{"formula": "CoCu", "sg": "Cmmm", "xc": "LDA", "magnetic moment per atom [μ_B/atom]": 0.82}
{"formula": "manganous iodide", "sg": "C2/m", "xc": "rVV10", "magnetic moment per atom [μ_B/atom]": 0.00}
{"formula": "Mn4SeTe3", "sg": "P4mm", "case": "+0.5% biaxial strain in the (001) plane", "xc": "rev-vdW-DF2", "magnetic moment per atom [μ_B/atom]": 0.00}
{"formula": "CrBN2", "sg": "P-6m2", "xc": "rVV10", "magnetic moment per atom [μ_B/atom]": 0.27}
{"formula": "In2CrF4", "sg": "I4/mmm", "xc": "LDA+U", "magnetic moment per atom [μ_B/atom]": 0.53}
{"formula": "intermetallic SrMnBi2", "sg": "I-4m2", "case": "uniaxial strain ∥ [110]: +2.25%, transverse dimensions constant", "xc": "r²SCAN", "magnetic moment per atom [μ_B/atom]": 0.00}
{"formula": "TiVO4 (titanium vanadium oxide)", "sg": "Pnc2", "case": "-1.2% biaxial strain parallel to (100)", "xc": "GGA-PBE", "magnetic moment per atom [μ_B/atom]": 0.17}
{"formula": "Ba2FeAl6O12 (barium iron aluminum oxide)", "sg": "R-3", "xc": "r²SCAN", "magnetic moment per atom [μ_B/atom]": 0.19}
{"formula": "intermetallic Fe7Ni", "sg": "P-6m2", "xc": "GGA-PBEsol", "magnetic moment per atom [μ_B/atom]": 0.21}
{"formula": "intermetallic IrCo2NiAl4", "sg": "Pmmm", "case": "-0.75% biaxial strain parallel to (001)", "xc": "GGA-PBEsol", "magnetic moment per atom [μ_B/atom]": 0.05}
{"formula": "Co3Al2GeO8", "sg": "Imm2", "case": "-2.25% axial strain in the [100] direction", "xc": "HSE", "magnetic moment per atom [μ_B/atom]": 0.21}
{"formula": "intermetallic Ni2ZnPb", "sg": "Fm-3m", "case": "cell parameters taken from Ni2ZnGe", "xc": "GGA-PBE", "magnetic moment per atom [μ_B/atom]": 0.00}
{"formula": "Co3ZnF8 (cobalt zinc fluoride)", "sg": "P2/m", "case": "+3% axial strain in the [010] direction", "xc": "GGA-PBEsol", "magnetic moment per atom [μ_B/atom]": 0.75}
{"formula": "intermetallic PtFe2", "sg": "P-3m1", "xc": "r²SCAN", "magnetic moment per atom [μ_B/atom]": 2.09}
{"formula": "Co8GeP5", "sg": "Cmcm", "xc": "GGA-PBE", "magnetic moment per atom [μ_B/atom]": 0.00}
{"formula": "Mn2Ir4HgGe (manganese iridium mercury germanide)", "sg": "R-3m", "case": "+3% biaxial strain parallel to (0001)", "xc": "LDA", "magnetic moment per atom [μ_B/atom]": 1.01}
{"formula": "MnSb", "sg": "P63/mmc", "xc": "LDA", "magnetic moment per atom [μ_B/atom]": 1.37, "experiment": "saturation moment per atom 1.75 μB"}
{"formula": "1T-FeCl2", "sg": "P-3m1", "case": "started as octahedral (1T)", "xc": "r2SCAN+rVV10", "magnetic moment per atom [μ_B/atom]": 1.33, "experiment": "FeCl2 (R-3m): saturation moment per atom 1.467 μB (single crystal, in a saturating field, 4.2 K, saturation magnetisation above the metamagnetic transition)"}
{"formula": "Mn2NCl", "sg": "P3m1", "case": "cell parameters taken from Co2NCl", "xc": "GGA-PBEsol", "magnetic moment per atom [μ_B/atom]": 0.70}
{"formula": "nickel hexathiohypodiphosphate", "sg": "C2/m", "case": "+1% biaxial strain parallel to (001)", "xc": "LDA+U", "magnetic moment per atom [μ_B/atom]": 0.00}
{"formula": "intermetallic Ni4FeRu3", "sg": "R-3m", "xc": "RPBE", "magnetic moment per atom [μ_B/atom]": 0.60}
{"formula": "AgCuMn2O4 (silver copper manganese oxide)", "sg": "P6_3/mmc", "xc": "r²SCAN", "magnetic moment per atom [μ_B/atom]": 1.00}
{"formula": "face-centered cubic cobalt metal", "xc": "r²SCAN", "magnetic moment per atom [μ_B/atom]": 1.86, "experiment": "saturation moment per atom 1.75 μB (fcc)"}
{"formula": "VNbO4 (vanadium niobium oxide)", "sg": "Pc", "case": "biaxially strained by +1.6% in the (001) plane, cell otherwise fixed", "xc": "r²SCAN", "magnetic moment per atom [μ_B/atom]": 0.33}